Computed values

cubic Cd4 S1 Se3 [P-43m], +1% biaxial strain parallel to (001), zero out-of-plane strain | HSE06@PBE | computed band-gap energy 1.32 eV
trirutile ZnTa2O6 | PBEsol | computed band-gap energy 2.80 eV [experiment: ZnTa2O6 (Pbcn): band gap = 4.36 eV]
orthorhombic Ge1 Na2 O4 Zn1 [Pmm2] | r²SCAN0 | computed band-gap energy 2.42 eV
CdI2-type MgBr2 [P-3m1], (0001)-plane biaxial strain: -1% | HSE06@PBE | computed band-gap energy 5.70 eV [experiment: unstrained MgBr2 (P-3m1): band gap = 8.2 eV]
SrTiO3 [P4mm] | GW (G₀W₀@PBE) | computed band-gap energy 3.38 eV [experiment: SrTiO3 (Pm-3m): band gap = 3.2 eV (298 K)]
TiPt2NiSi4 [Pm] | PBEsol | computed band-gap energy 0.00 eV
CsCl-type CsBr [Pm-3m], under 2 GPa | GW (G₀W₀@PBE) | computed band-gap energy 6.83 eV [experiment: CsBr (Pm-3m) at ambient pressure: band gap = 7.3 eV]
hexagonal N2 Si1 Zn1 [P-6m2], under 2 GPa | PBE | computed band-gap energy 0.00 eV
trigonal C1 Ge1 Si1 Sn1 [P3m1], (0001)-plane biaxial strain: +1.6% | PBEsol | computed band-gap energy 0.00 eV
trigonal Al1 Ga2 N4 Sc1 [P3m1] | HSE06 | computed band-gap energy 3.55 eV
rhombohedral La2 Mg1 O6 Ti1 [R-3] | HSE06 | computed band-gap energy 4.87 eV
FeGe2 [Fmmm], +2% biaxial strain in the (110) plane | PW91 | computed band-gap energy 0.00 eV [experiment: unstrained FeGe2 (I4/mcm): band gap = 0 eV (metallic, no gap)]